First-principles data

* Ga$_4$Al$_2$P$_3$Sb$_3$ (P3m1, #156), neutral Al-site vacancy (next to 3 P and 1 Sb), 36-atom supercell, elemental reference states: MACE-MPA-0 (machine-learned potential) energy of formation 2.29 eV
* HfZrTiTe$_6$ (Cm, #8): r²SCAN+rVV10 (remark: doubtful: it includes the strain energy of another functional's geometry) ΔH$_f$ -0.94 eV/atom
* Co$_3$Ni (Pmmn, #59): MEAM (force field) isotropic shear modulus μ (Hill approximation) 88.21 GPa, VRH-averaged elastic modulus E 230.2 GPa, VRH Poisson's ratio 0.305, longitudinal acoustic velocity (polycrystalline average) 5.962 km s⁻¹, aggregate shear-wave velocity V$_S$ 3.158 km s⁻¹, θ$_D$ from elastic constants 471.8 K
* RbNiInCl6(11-20) surface (P312), 12.7 Å film: SOGGA ionization energy 6.30 eV
* ZrMnPt$_2$, film, in (100) orientation,, ~8 Å thick, outermost Mn replaced by Fe: r²SCAN mean density of states in a window of roughly ±0.2 eV centred on E$_F$ 0.667 states/eV per atom, spin polarization near E$_F$ -14.15 %, highest spin moment of any atom 3.986 μB
* PtNi3 (R-3m), (11-20) surface, 6.5 Å film: r²SCAN mean density of states in a window of roughly ±0.2 eV centred on E$_F$ 1.128 states/eV per atom, spin polarization near E$_F$ -70.17 %, highest spin moment of any atom 0.988 μB
* Ca$_5$PdAg$_4$(101) surface (P4/mmm, #123), 10.6 Å thick layer: HSE mean density of states in a window of roughly ±0.2 eV centred on E$_F$ 0.439 states/eV per atom
* Ba2CuWO6 (I4/mmm), Cl substituting for O (5-fold site), 1 in 24: r²SCAN lattice parameter a 5.621 angstrom, cell parameter along the c axis 8.834 angstrom, average distance from the dopant site to its nearest neighbor 2.397 angstrom, change in average atomic volume 3.511 %
* Au$_6$In$_2$Sn (C2/m, #12): HISS calculated E$_{gap}$ 0.00 eV
* N2S3Cl2 (P21), sheet, 1 layer: HSE03 conduction-band effective mass 0.81 m₀
* NiNb2S4Se2 (C2/m): rVV10 ΔH$_f$ -0.85 eV/atom
* BiGaO$_3$ (Pmc2$_1$, #26): r²SCAN conduction-band effective mass 0.43 m₀
* Mg$_5$Pd (P31m, #157), Pt-for-Pd substitution, 1 out of 12: HSE energy of substitution -0.45 eV
* InGa$_2$S$_4$ (Pm, #6): r²SCAN+D3(BJ) ΔH$_f$ -0.72 eV/atom
* Pt$_2$CuZn (P4/mmm, #123), neutral Pt-site vacancy, 32-atom supercell, elemental reference states: MACE-MPA-0 (machine-learned potential) energy of formation 1.46 eV
* Y$_2$Pd$_2$Cu$_3$(110) surface (C2/m, #12), 7.7 Å thick layer: GGA-PBEsol mean density of states in a window of roughly ±0.2 eV centred on E$_F$ 0.582 states/eV per atom
* Mg$_2$AgInSe$_4$(010) surface (Cm, #8), 8.5 Å thick layer: r²SCAN+rVV10 ionization energy 5.79 eV
* Ta$_7$Mo(100) surface (I4/mmm, #139), 9.2 Å thick layer: r²SCAN workfunction 4.81 eV
* CuSiO3 (Pmma), Se substituting for O (2-fold site), 1 in 18: optB88-vdW (remark: not the ground state) calculated largest energy gap near the Fermi level 1.715 eV, calculated gap between the highest occupied and lowest unoccupied levels 0.270 eV [experimental value: undoped CuSiO3 (dehydrated dioptase, R-3): band gap = 3.52 eV (powder, 300 K, UV-VIS reflectance)]
* MgTi$_2$C (P6$_3$/mmc, #194), neutral Ti-site vacancy, 32-atom supercell, elemental reference states: r²SCAN energy of formation 4.26 eV
* Pt$_3$PdS$_8$ (R-3m, #166), freestanding sheet, 2L: HSE06+D3 average distance from each atom to its closest neighbor 2.368 angstrom, out-of-plane distance between the outermost atoms 8.042 angstrom, mean layer spacing 5.579 angstrom
* NaSrBi, film, in (10-10) orientation,, thickness ≈ 7 Å, indices referred to the ordered cell, Ba substituted for the outermost Sr: HISS+SOC calculated direct gap E$_g$,dir 0.452 eV
* BaPt$_2$Zn$_4$ (P4$_2$/mnm, #136), Au-for-Pt substitution, 1 out of 8: OFR2 mean density of states in a window of roughly ±0.4 eV centred on E$_F$ 0.311 states/eV per atom
* Ti$_2$Mn$_2$Ir$_2$GaSi (P-4m2, #115): GGA-PBEsol lattice parameter a 4.174 angstrom, cell parameter along the c axis 5.918 angstrom
* Ag$_4$Hf$_2$S$_4$TeSe (Cm, #8): GGA-PBEsol atomic volume 22.9 Å³ per atom
* CsRbTe$_3$ (Cmc2$_1$, #36): HSE ΔH$_f$ -0.84 eV/atom
* NpAsS(100) surface (P4/nmm, #129), 5.7 Å thick layer: optB86b-vdW+SOC net magnetization 1.03 μ_B/atom
* L12 TiPd$_3$, Zn-for-Pd substitution, 1 out of 24: DFT-LDA mean density of states in a window of roughly ±0.4 eV centred on E$_F$ 1.171 states/eV per atom
* TiSTe (P2/m, #10): DFT-LDA mean density of states in a window of roughly ±0.4 eV centred on E$_F$ 0.457 states/eV per atom
* Zr$_2$AuAg(110) surface (P4/mmm, #123), 8.6 Å thick layer: r²SCAN workfunction 3.69 eV
* CsRbK$_2$Ca$_4$Sb$_4$ (I4mm, #107): AK13 average ε$_∞$ 4.726, long-wavelength index of refraction (isotropic average) 2.174, double refraction (n$_e$ − n$_o$) -0.185
* FeMoO4 (F-43m), V substituting for Mo, 1 in 4: r²SCAN (remark: doubtful: the run may have ended in a false, metastable or unconverged electronic or spin state) mean density of states in a window of roughly ±0.4 eV centred on E$_F$ 0.340 states/eV per atom, spin polarization near E$_F$ -100 %